At the PBEsol level, the $\mathrm{Bi_{Zn}}$ defect (next to 3 S and 1 Se) in Zn$_2$SSe (space group No. 160) (1 out of 14) shows a lattice constant a of 3.947 Å, a lattice constant c of 19.20 Å, a mean distance from the doped site to its 4 nearest neighbours of 2.814 Å and a change in volume per atom of 3.868 %. At the LDA level, sphalerite (ZnS) shows a lattice constant a of 5.285 Å. Measurements on it find a = 5.475 Å (diffraction).